ZrTiCu2 (Pmma) by EAM (force field) (remark: doubtful: it relaxed to a cell whose proportions differ from the given one's by over 8%; without LO-TO splitting) => top zone-centre optical mode 273 1/cm
Mg3CdO4 (Pm-3m), at 6 GPa by LDA => theoretical direct gap E_g,dir 3.355 eV
Pb2HfTiO6 (P4/mmm) by r2SCAN (remark: doubtful: it includes the strain energy of another functional's geometry) => formation enthalpy -2.70 eV atom⁻¹
GaAl2N3 (Cm), -2.4% uniaxial strain along [100] by GLLB-SC => hole effective mass (harmonic mean over directions) 0.678 m₀
ZnSiO3 (Pnma) by revPBE+D3(BJ) => hole effective mass (harmonic mean over directions) 2.015 m₀
Janus SnSSe (P3m1) by PBE+D3 => formation enthalpy -0.42 eV atom⁻¹
CuFePt2F12 (P-1) by PBEsol => cell volume per atom 12.2 Å3/atom
ZnSe (zinc(II) selenide), two-dimensional crystal by HSE06 => theoretical band gap 0.92 eV
tetragonal TlSe (I4/mcm) by HSE06 => theoretical direct gap E_g,dir 1.254 eV [experiment: smallest direct gap = 1.05 eV (along c, polarised optical measurement)]
SnGeSe4 (P2/m) by LDA (remark: doubtful) => average DOS within approximately ±0.2 eV of the Fermi level 0.190 states/eV per atom
MgEu2CdP3 (C2/m) by PBE+U => cell volume per atom 23.9 Å3/atom
Ca2Mg4AsBi3 (Cm) by PET-MAD-S 1.6+D3(BJ) (machine-learned potential) => cell volume per atom 27.8 Å3/atom
Sc2O3 (scandium(III) oxide) (R-3) by SevenNet-0 (machine-learned potential) => B_0 137 GPa [experiment: Sc2O3 (Ia-3): bulk modulus = 189 GPa (powder, equation of state)]
VZr2NbSi4 (Pmm2) by PBE => average DOS within approximately ±0.2 eV of the Fermi level 0.694 states/eV per atom
PbMgSSe (Pmm2) by PET-OMAD-S (machine-learned potential) => cell volume per atom 25.0 Å3/atom
Sr2HfRuO6 (C2/m) by MACE-MPA-0 (machine-learned potential) => softest optical mode frequency at q = 0 (negative if unstable) 55.57 1/cm
GeSSe (Imma) by PBE => formation enthalpy -0.13 eV atom⁻¹
GaSb (F-43m), on the lattice of InSb by PBE => B_0 14 GPa [experiment: unstrained GaSb (zincblende, F-43m): bulk modulus = 57 GPa]
La3Pb (Pm-3m) by LDA => cell volume per atom 30.0 Å3/atom
α-gallia by PBEsol => cell volume per atom 9.7 Å3/atom [experiment: Ga2O3 (C2/m): volume = 10.44 Å³/atom (273 K, diffraction)]
AlPb2PS6 (Fm-3m) by PBEsol => formation enthalpy -0.23 eV atom⁻¹
SrAgAs (P6_3/mmc) by r2SCAN => a-axis length 4.537 Å, lattice parameter c 8.383 Å, density 6.009 g/cm³, average nearest-neighbor distance 2.865 Å [experiment: a = 4.528, c = 8.294 Å (powder XRD)]
γ-lithium beryllium silicate, -1.5% biaxial strain in the (001) plane by PBEsol => a-axis length 6.756 Å, length of lattice vector b 6.817 Å, lattice parameter c 6.193 Å, density 2.677 g/cm³, average nearest-neighbor distance 1.706 Å, d_min(Si–first shell) 1.633 Å [experiment: unstrained Li2BeSiO4 (liberite, Pc): density = 2.69 g/cm³ (from X-ray cell)]
Ta2Si3C4Ge (P3m1) by rev-vdW-DF2 => theoretical band gap 0.00 eV
In2SbBi (P4mm), at 3 GPa by PBE+D3(BJ) (remark: doubtful) => electronic density of states at the Fermi level N(E_F) 0.328 states/eV per atom, ⟨v_F⟩ 6.997 10⁵ m/s
RuNiGe2 (P2_1), -0.8% biaxial strain in the (010) plane by PBEsol => a-axis length 4.658 Å, length of lattice vector b 4.800 Å, lattice parameter c 4.697 Å, density 9.645 g/cm³, average nearest-neighbor distance 2.412 Å, d_min(Ru–first shell) 2.422 Å
HfZr2VO8 (I-42m) by optB88-vdW => largest on-site spin moment 0.914 μ_B
In3AlSb4 (P3m1) by r²SCAN+rVV10 => cell volume per atom 33.3 Å3/atom
Cu2GaAlO4 (C2/m) by PBE => average nearest-neighbor distance at the 6-coordinate Ga site 2.008 Å
SiO2 (C2/c) by HSE06@PBE => theoretical direct gap E_g,dir 7.416 eV [experiment: SiO2 (P42/mnm): optical gap = 8.75 eV (single crystal, 290 K, optical absorption threshold)]
MgPb3Zn2Te6 (P3m1) by PBEsol => hole effective mass (harmonic mean over directions) 0.781 m₀
TiAs (titanium monoarsenide) (Fm-3m) by r2SCAN => formation enthalpy -0.96 eV atom⁻¹ [experiment: TiAs (P63/mmc): formation enthalpy = -35.8 kcal/mol (298 K)]